DFT results

- anti-NiAs-type NbN, +1.6% [0001] uniaxial strain: SevenNet-l3i5 (machine-learned potential) volume 11.0 Å3/atom [measured: unstrained NbN (P63/mmc): volume 10.55 Å³/atom (diffraction)]
- ordered HgS₀.₂₅Te₀.₇₅ (Cm): PET-OMat-S (machine-learned potential) volume 34.3 Å3/atom